Calculated properties

compound  space group  system  theory  result  experiment
Mn6ZnGe  P-6m2  -  DFT (PBEsol)  a 5.045 Å; lattice parameter c 4.073 Å; mass per unit volume 8.651 g cm⁻³; average nearest-neighbor distance ⟨d_NN⟩ 2.454 Å  -
Pb5SnS5Te  P3m1  -  r2SCAN+rVV10  a 4.135 Å; lattice parameter c 22.87 Å; mass per unit volume 7.074 g cm⁻³; average nearest-neighbor distance ⟨d_NN⟩ 2.870 Å; shortest Sn–neighbor distance in the first coordination shell 3.011 Å; maximum first-shell bond length around tin 3.174 Å  -
AgFeTi3O8  Cm  -  PBE+U  a 12.44 Å; length of lattice vector b 3.820 Å; lattice parameter c 6.637 Å; angle between the a and c axes of the conventional cell 107.3 degrees  -
alpha-bismuth trioxide  P2_1/c  -1% uniaxial deformation along [100]  r2SCAN meta-GGA  a 5.822 Å; length of lattice vector b 8.235 Å; lattice parameter c 7.497 Å; mass per unit volume 9.316 g cm⁻³; average nearest-neighbor distance ⟨d_NN⟩ 2.159 Å; shortest Bi–neighbor distance in the first coordination shell 2.133 Å  Bi2O3 (alpha, monoclinic, P21/c): a = 5.849, b = 8.164, c = 7.504 Å (300 K, synchrotron powder XRD, on the paper's own axes); unstrained Bi2O3 (α (bismite), P21/c): density = 9.37 g/cm³ (calculated from unit cell, X-ray density)
AgAu3O4  P-1  P-1 configuration, 46% heteroatomic pairs  r2SCAN meta-GGA  a 6.715 Å; length of lattice vector b 6.724 Å; lattice parameter c 6.769 Å; mass per unit volume 10.06 g cm⁻³; average nearest-neighbor distance ⟨d_NN⟩ 2.013 Å  -
C4H5BrClN3  P-1  under 1 GPa pressure  r2SCAN+D3(BJ)  a 5.776 Å; length of lattice vector b 6.986 Å; lattice parameter c 8.143 Å; mass per unit volume 2.250 g cm⁻³; average nearest-neighbor distance ⟨d_NN⟩ 1.238 Å; shortest Br–neighbor distance in the first coordination shell 1.879 Å  -
HfTaSnTe6  P3m1  +2% uniaxial deformation along [11-20]  r2SCAN+D3(BJ)  a 3.934 Å; lattice parameter c 20.21 Å; mass per unit volume 7.529 g cm⁻³; average nearest-neighbor distance ⟨d_NN⟩ 2.867 Å; shortest Te–neighbor distance in the first coordination shell 2.828 Å; maximum first-shell bond length around tellurium 2.915 Å  -
SbGa3Se4Te2  Cm  -0.8% uniaxial strain along [100]  r2SCAN meta-GGA  a 13.37 Å; length of lattice vector b 3.989 Å; lattice parameter c 12.96 Å; mass per unit volume 5.027 g cm⁻³; average nearest-neighbor distance ⟨d_NN⟩ 2.460 Å; shortest Ga–neighbor distance in the first coordination shell 2.375 Å  -
ordered Rb2Al2.5In0.5  Imm2  (001)-plane biaxial strain: +2%  r2SCAN meta-GGA  a 6.539 Å; length of lattice vector b 16.20 Å; lattice parameter c 6.510 Å; mass per unit volume 2.850 g cm⁻³; average nearest-neighbor distance ⟨d_NN⟩ 3.076 Å; shortest In–neighbor distance in the first coordination shell 2.719 Å  -
BaSnZrTiO6  P4mm  (001)-plane biaxial strain: -1.5%  r2SCAN meta-GGA  a 3.922 Å; lattice parameter c 9.108 Å; mass per unit volume 5.822 g cm⁻³; average nearest-neighbor distance ⟨d_NN⟩ 2.069 Å; shortest Ti–neighbor distance in the first coordination shell 1.769 Å; maximum first-shell bond length around titanium 2.225 Å  -
CoPt2Ni5  I4/mmm  -1.5% uniaxial strain along [001]  DFT (PBEsol)  a 3.717 Å; lattice parameter c 13.50 Å; mass per unit volume 13.22 g cm⁻³; average nearest-neighbor distance ⟨d_NN⟩ 2.464 Å; shortest Pt–neighbor distance in the first coordination shell 2.595 Å; maximum first-shell bond length around platinum 2.628 Å  -
Sc3CoIn  P6_3/mmc  -1.6% uniaxial deformation along [1-100]  r2SCAN meta-GGA  a 6.826 Å; lattice parameter c 5.112 Å; mass per unit volume 4.914 g cm⁻³; average nearest-neighbor distance ⟨d_NN⟩ 2.599 Å; shortest Co–neighbor distance in the first coordination shell 2.443 Å; maximum first-shell bond length around cobalt 2.556 Å  -
Sc2Au2Zn3  C2/m  (100)-plane biaxial strain: +1.2%  r2SCAN meta-GGA  a 9.361 Å; length of lattice vector b 4.395 Å; lattice parameter c 6.453 Å; mass per unit volume 9.080 g cm⁻³; average nearest-neighbor distance ⟨d_NN⟩ 2.635 Å; shortest Zn–neighbor distance in the first coordination shell 2.458 Å  -
D019 Ni3In  -  -0.8% uniaxial deformation along [0001]  r2SCAN meta-GGA  a 5.301 Å; lattice parameter c 4.151 Å; mass per unit volume 9.564 g cm⁻³; average nearest-neighbor distance ⟨d_NN⟩ 2.517 Å; shortest Ni–neighbor distance in the first coordination shell 2.476 Å; maximum first-shell bond length around nickel 2.824 Å  unstrained Ni3In (Ni3Sn type, P63/mmc): a = 5.32 Å
Ge3Si2C  Cm  -  r2SCAN meta-GGA  a 12.28 Å; length of lattice vector b 3.628 Å; lattice parameter c 5.228 Å; mass per unit volume 4.507 g cm⁻³; average nearest-neighbor distance ⟨d_NN⟩ 2.139 Å; angle between the a and c axes of the conventional cell 115.1 degrees  -
Ca2Pt2In  C2/c  -  r2SCAN meta-GGA  a 10.11 Å; length of lattice vector b 5.685 Å; lattice parameter c 8.145 Å; mass per unit volume 8.585 g cm⁻³; average nearest-neighbor distance ⟨d_NN⟩ 2.803 Å; angle between the a and c axes of the conventional cell 104.6 degrees  a = 10.043, b = 5.689, c = 8.131 Å (X-ray powder and single-crystal diffraction, on the paper's own axes)
Gd2B3C2  Cmmm  -0.75% uniaxial deformation along [001]  DFT (PBEsol)  a 3.395 Å; length of lattice vector b 13.65 Å; lattice parameter c 3.638 Å; mass per unit volume 7.309 g cm⁻³; average nearest-neighbor distance ⟨d_NN⟩ 1.775 Å; shortest C–neighbor distance in the first coordination shell 1.441 Å  -
YTi2S4I  P4/mmm  -  r2SCAN meta-GGA  a 4.691 Å; lattice parameter c 9.372 Å; mass per unit volume 3.541 g cm⁻³; average nearest-neighbor distance ⟨d_NN⟩ 2.474 Å; shortest I–neighbor distance in the first coordination shell 2.754 Å; maximum first-shell bond length around iodine 2.754 Å  -
MgCdGe  F-43m  -  r2SCAN meta-GGA  a 6.414 Å; mass per unit volume 5.270 g cm⁻³; average nearest-neighbor distance ⟨d_NN⟩ 2.777 Å; shortest Cd–neighbor distance in the first coordination shell 2.777 Å; maximum first-shell bond length around cadmium 2.777 Å  -
ZrAs2O6F2  P-3m1  +1.2% uniaxial deformation along [0001]  HSE06+D3  a 5.678 Å; lattice parameter c 6.169 Å; mass per unit volume 3.617 g cm⁻³; average nearest-neighbor distance ⟨d_NN⟩ 1.700 Å; shortest As–neighbor distance in the first coordination shell 1.653 Å; maximum first-shell bond length around arsenic 1.705 Å  -
Ta2Al3  Cmcm  -  r2SCAN meta-GGA  a 2.814 Å; length of lattice vector b 25.90 Å; lattice parameter c 4.458 Å; mass per unit volume 9.055 g cm⁻³; average nearest-neighbor distance ⟨d_NN⟩ 2.647 Å; shortest Ta–neighbor distance in the first coordination shell 2.730 Å  -
GeSb2S2Te2  Pmm2  -  r2SCAN meta-GGA  a 5.745 Å; length of lattice vector b 5.962 Å; lattice parameter c 12.06 Å; mass per unit volume 5.109 g cm⁻³; average nearest-neighbor distance ⟨d_NN⟩ 2.585 Å  -
orthorhombic YbFO  -  -  DFT (PBEsol)  a 5.409 Å; length of lattice vector b 7.361 Å; lattice parameter c 5.146 Å; mass per unit volume 8.977 g cm⁻³; average nearest-neighbor distance ⟨d_NN⟩ 1.982 Å  a = 5.557, b = 7.57, c = 5.233 Å (diffraction, on the paper's own axes), density = 8.35 g/cm³ (orthorhombic)
NbAu2  P6/mmm  (0001)-plane biaxial strain: +2%  r2SCAN meta-GGA  a 4.754 Å; lattice parameter c 2.724 Å; mass per unit volume 15.16 g cm⁻³; average nearest-neighbor distance ⟨d_NN⟩ 2.724 Å; shortest Nb–neighbor distance in the first coordination shell 2.724 Å; maximum first-shell bond length around niobium 3.064 Å  unstrained NbAu2 (P6/mmm): a = 4.61, c = 2.72 Å (diffraction)
Rb2TlTb3S6  C2/m  under 0.5 GPa pressure  DFT (PBEsol)  a 6.932 Å; length of lattice vector b 12.01 Å; lattice parameter c 7.804 Å; mass per unit volume 5.591 g cm⁻³; average nearest-neighbor distance ⟨d_NN⟩ 2.854 Å; shortest Tl–neighbor distance in the first coordination shell 3.217 Å  -
ordered FeCo2In0.75Ga0.25  Pm-3m  -  DFT (PBEsol)  a 5.816 Å; mass per unit volume 9.359 g cm⁻³; average nearest-neighbor distance ⟨d_NN⟩ 2.478 Å  -
Y2SeO6  I-42m  (110)-plane biaxial strain: -3%  r2SCAN meta-GGA  a 4.022 Å; lattice parameter c 14.49 Å; mass per unit volume 5.005 g cm⁻³; average nearest-neighbor distance ⟨d_NN⟩ 1.902 Å; shortest Y–neighbor distance in the first coordination shell 2.238 Å; maximum first-shell bond length around yttrium 2.270 Å  -
Rb2WClI2Br3  Fmm2  +0.5% uniaxial deformation along [100]  r2SCAN meta-GGA  a 10.96 Å; length of lattice vector b 11.05 Å; lattice parameter c 10.42 Å; mass per unit volume 4.648 g cm⁻³; average nearest-neighbor distance ⟨d_NN⟩ 2.818 Å; shortest Rb–neighbor distance in the first coordination shell 3.776 Å  -
ordered GeAs0.5P0.5  Amm2  -  r2SCAN meta-GGA  a 15.28 Å; length of lattice vector b 5.126 Å; lattice parameter c 5.868 Å; mass per unit volume 5.447 g cm⁻³; average nearest-neighbor distance ⟨d_NN⟩ 2.440 Å  -
Mg4Rh2PtAu  R-3m  (0001)-plane biaxial strain: -1%  r2SCAN meta-GGA  a 4.377 Å; lattice parameter c 21.78 Å; mass per unit volume 9.582 g cm⁻³; average nearest-neighbor distance ⟨d_NN⟩ 2.671 Å; shortest Rh–neighbor distance in the first coordination shell 2.663 Å; maximum first-shell bond length around rhodium 2.753 Å  -
CuAl6  C2/m  -  r2SCAN meta-GGA  a 4.839 Å; length of lattice vector b 2.802 Å; lattice parameter c 15.74 Å; mass per unit volume 3.528 g cm⁻³; average nearest-neighbor distance ⟨d_NN⟩ 2.705 Å; angle between the a and c axes of the conventional cell 96.12 degrees  -
AgCu2Cl4  P-42m  at 2 GPa  r2SCAN meta-GGA  a 5.149 Å; lattice parameter c 5.753 Å; mass per unit volume 4.102 g cm⁻³; average nearest-neighbor distance ⟨d_NN⟩ 2.299 Å; shortest Cl–neighbor distance in the first coordination shell 2.264 Å; maximum first-shell bond length around chlorine 2.505 Å  -